First-principles data

B3LYP predicts that ScAl26P27 (F-43m) has a density ρ of 2.30 g/cc and a formation energy with respect to competing phases of 25 meV atom⁻¹. PBEsol gives BaZnBe₂O₄ (P6̄2c) a formation energy from the elements of -2.4 eV per atom. the spin-polarised Bethe-Salpeter equation (on G0W0's levels from HSE06) predicts that alpha-CuV₂O₆ has an Edd (lowest exciton, BSE) of 1.43 eV. HSE06+D3 predicts that a neutral V(S) center in Bi₂SnS₄ (R3̄m) (sulfur-rich environment) has a defect formation energy of 1.8 eV. r2SCAN gives Dy₂Pd₄Ga₃ (Cmce) a formation energy from the elements of -0.9 eV per atom. G0W0@r2SCAN gives K₂Mg(CO₃)₂ (R3̄m) a theoretical Eg^QP (G₀W₀) of 8.28 eV. r2SCAN+rVV10 predicts that In4AsSe3 (I4/mmm) has a density ρ of 6.66 g/cc, a formation energy with respect to competing phases of 80 meV atom⁻¹, a cohesive energy (E_coh) of 3.22 eV per atom and an electronic DOS g(EF) of 0.33 per eV per atom. HSE06 gives AgPd₂Se₃ (P3̄m1) a theoretical smallest direct gap of 0.30 eV and a theoretical SOC-corrected band gap of 0.16 eV. Measurements on CeSi (Pnma) find a saturation moment per atom of 0.875 μB (orthorhombic FeB-type, single crystal). r2SCAN gives CeSi (Pnma) (remark: the magnetic order is undecided) a total magnetic moment per atom of 0.7 μB/atom. r2SCAN+DMFT at 600 K, paramagnetic predicts that Ba2CaOsO6 (Fm-3m) (double counting: following, kelvin: 600) has a DMFT bandgap Eg in the PM phase of 0.0 eV. r2SCAN predicts that BaGd2Te4 (Pnma) (remark: the magnetic order is undecided) has a maximum on-site magnetic moment of 7.03 μ_B, a saturation magnetization of 0.00 T and a magnetic energy difference ΔE = E_other − EFM (lowest-energy other order) of -1 meV per magnetic atom. r2SCAN gives a neutral Ag vacancy in Ag2PbS3 (Cmc21) a ΔM_tot per vacancy of 0.00 μ_B. r2SCAN predicts that Ba₅Zn₅In (P6̄m2) has a density ρ of 5.32 g/cc, a formation energy with respect to competing phases of 4 meV atom⁻¹, a cohesive energy (E_coh) of 2.09 eV per atom and an electronic DOS g(EF) of 0.67 per eV per atom. a hydrogen-like model (on r2SCAN's band mass) gives a Cl(O) center in rocksalt ZnO (Fm3̄m) (remark: a hydrogen-like estimate) a donor level below the CBM of 0.01 eV and a deepest defect level measured from the nearest band edge of 0.01 eV. r2SCAN gives Pu₆ZrO₁₂ (R3̄) a compression modulus of 161 GPa. r2SCAN+rVV10 predicts that BeCdSn2As4 (I-42m) has a proportion of the equilibrium crystal habit covered by {001} faces of 4.8 %. r2SCAN predicts that La₂Ir₂In (C2/c) has a compression modulus of 93 GPa. In experiments on GaAs (F-43m), the density is 5.32 g/cm³ (semi-insulating) and the cohesive energy is 3.26 eV per atom (printed per chemical bond, four bonds per atom pair). r2SCAN predicts that wurtzite GaAs has a density ρ of 5.28 g/cc, a formation energy with respect to competing phases of 11 meV atom⁻¹ and a cohesive energy (E_coh) of 3.30 eV per atom. r2SCAN gives the (111) face of Sc₃Tl (Pm3̄m) (remark: on (111), next to Sc) a NH₃ dissociation barrier relative to the adsorbed molecule at the r2SCAN level of 0.45 eV and a r2SCAN energy of NH₃ fragments coadsorbed on neighboring sites of -3.23 eV. r2SCAN gives Ba₂Ti₆O₁₃ (C2/m) a total magnetic moment per atom of 0.0 μB/atom. G0W0 with the Bethe-Salpeter equation (from r2SCAN) predicts that SrBi2O6 (P-31m) has a lowest direct excitonic transition energy from G₀W₀ and the Bethe–Salpeter equation of 2.94 eV and a theoretical electron–hole binding energy counted in the optical gap E_opt of 0.39 eV. r2SCAN predicts that Sr₂Hf₃O₈ (C2/m) has a compression modulus of 119 GPa. r2SCAN gives AgHf₈Zr₇O₃₂ (P1) a compression modulus of 208 GPa. r2SCAN predicts that Ta₄SiC₂ (Cmcm) has a formation energy from the elements of -0.6 eV per atom. HSE06 gives ordered Rb₀.₇₅Li₀.₂₅O₂ (I4/mmm) a formation energy from the elements of -0.7 eV per atom. r2SCAN predicts that the (0001) surface of ReOs (P-6m2) has a γ_surf of 3.0 J m⁻². HSE06 gives KAg3Ta12O32 (P222) a total magnetic moment per atom of 0.0 μB/atom. rev-vdW-DF2 gives Ca₂SeI₂ (R3̄m) a density ρ of 4.09 g/cc and a formation energy with respect to competing phases of 12 meV atom⁻¹. r2SCAN gives chalcopyrite-type ZnSnSb₂ a modulus of rigidity (G) of 27 GPa and a modulus of elasticity of 68 GPa. r2SCAN+rVV10 gives the (110) surface of CaAu2In (Fm-3m) a γ_surf of 0.9 J m⁻². r2SCAN gives the (110) surface of Sc2Ir5B3 (P4/mbm) a γ_surf of 1.7 J m⁻². r2SCAN+rVV10 predicts that YBi₂O₄I (P4/mmm) has a formation energy from the elements of -2.1 eV per atom.